Crystal & Symmetry & Case & Functional & Remark & Result & experiment \\
\hline
Hg$_2$O (mercury oxide) & Pn$\bar{3}$m, no. 224 & - & PET-OMAD-S (machine-learned potential) & - & average volume per atom 22.0 Å^3/atom & - \\
CsInCl$_4$ (cesium indium chloride) & R$\bar{3}$m, no. 166 & - & SevenNet-l3i5 (machine-learned potential) & without LO-TO splitting & highest phonon wavenumber at q = 0 (without LO–TO splitting) 315 cm^-1 & - \\
In4Al2As5Sb & Cm & -2% biaxial strain in the (100) plane & PET-OMAD-S (machine-learned potential) & - & elastic strain energy 7.323 meV per atom; mean in-plane normal stress in the tension-positive convention -2.154 GPa & - \\
cubic CdF$_2$ & - & - & PET-OMat-S+D3(BJ) (machine-learned potential) & - & average volume per atom 13.5 Å^3/atom & volume = 13.03 Å³/atom (diffraction) \\
pre-perovskite O$_3$PbTi & I4/m, no. 87 & - & PBE & - & lattice constant a 12.68 Å; unit-cell parameter c 3.798 Å; crystal density 6.591 g/cm3; mean nearest-neighbour distance 1.931 Å; minimum first-shell distance around O 1.782 Å; longest O bond length in the first coordination shell 1.965 Å & a = 12.385, c = 3.82 Å (293 K, synchrotron powder diffraction); O3PbTi (tetragonal perovskite, P4mm): density = 7.97 g/cm³ \\
ZrRu3B2 & P6/mmm & - & SevenNet-l3i5 (machine-learned potential) & - & polycrystalline shear modulus in the Voigt-Reuss-Hill approximation 84.21 GPa; Young's modulus E in the Hill approximation 227.6 GPa; elastic constant C$_{11}$ 342.0 GPa; elastic constant C$_{12}$ 200.8 GPa; elastic constant C$_{13}$ 206.2 GPa; elastic constant C$_{33}$ 395.8 GPa & - \\
NbTaC$_2$ (niobium tantalum carbide) & P4/mmm, no. 123 & - & PBE & - & elastic constant C$_{13}$ 104.4 GPa; elastic constant C$_{33}$ 746.2 GPa; elastic constant C$_{44}$ 185.6 GPa & - \\
Co$_3$NiSi$_8$ (cobalt nickel silicide) & Pm$\bar{3}$m, no. 221 & +2.4% [001] uniaxial strain & r2SCAN & - & calculated band gap 0.00 eV & - \\